First-principles data

[DFT (PBEsol)] Mo4Cu3 (space group Fmmm): K0 = 228 GPa
[r2SCAN meta-GGA] ordered In0.8Ga0.2As (space group I-4) (remark: doubtful: the gap is so narrow that the bands may be inverted): me* = 0.01 m_e
[HSE06 hybrid DFT] Cu3 S1 Se3 V1 (space group R3m): density = 4.803 g/cm³, nearest-neighbor distance averaged over all atoms = 2.274 Å, a = 7.853 Å, c = 9.916 Å, ⟨dNN⟩ (Cu site, 4-fold coordination) = 2.387 Å
[r2SCAN meta-GGA] Ba3SnTe4 (space group Pmm2): directional harmonic mean hole mass ⟨1/mh*⟩⁻¹ = 0.561 m_e, shear modulus (VRH average) = 15.61 GPa, aggregate Young's modulus Y (VRH) = 39.84 GPa, Poisson's ratio (Voigt–Reuss–Hill average) = 0.276, longitudinal acoustic velocity (polycrystalline average) = 3.133 km/s
[r2SCAN meta-GGA] Hf2 In1 Sc4 Tl1 (space group P4/mmm): volume per atom = 23 Å³ per atom
[DFT-LDA] VSn3SSe7 (space group P3m1): volume per atom = 23 Å³ per atom
[HSE06 hybrid DFT] Pb1 Po1 (space group F-43m): volume per atom = 51 Å³ per atom; vs lab value: Pb1 Po1 (Fm-3m): volume = 35.77 Å³/atom (diffraction)
[HLE17] Pb2Cd2S3Te (space group P4mm): me* = 0.49 m_e
[MACE-MPA-0 (machine-learned potential)] Co1 Ga1 Ge1 (space group P4/nmm), (001) plane strained biaxially by +2.4%: energy relative to the unstrained structure = 9.843 meV per atom, average in-plane normal stress (+ tensile, − compressive) = 4.359 GPa
[r2SCAN+D3(BJ)] ordered Sn0.5Ge0.5SSe (space group Cm), (100) plane strained biaxially by +2%: volume per atom = 23 Å³ per atom
[r2SCAN meta-GGA] Co3 In1 Y3 (space group Cmcm) (remark: doubtful: two programs disagree under PBEsol): largest single-site spin moment (m_max) = 1.363 Bohr magnetons
[SCAN] Cs1 F4 Sb1 (space group C2) (remark: doubtful): directional harmonic mean hole mass ⟨1/mh*⟩⁻¹ = 4.857 m_e
[PET-OMat-S (machine-learned potential)] Ir3 Ru7 (space group P-6m2) (remark: without LO-TO splitting): highest optical phonon frequency at Γ = 260 cm^-1
[HSE06 hybrid DFT] Cs3 Se4 Ta1 (space group I-42m): calculated band gap Eg = 3.1 eV
[LAK] Al4 As3 N1 (space group Pm-3m): calculated band gap Eg = 0.0 eV
[PET-OMat-S (machine-learned potential)] As1 Be1 K4 P1 (space group R3m): lowest zone-center optical phonon frequency (negative if imaginary) = 47.74 cm^-1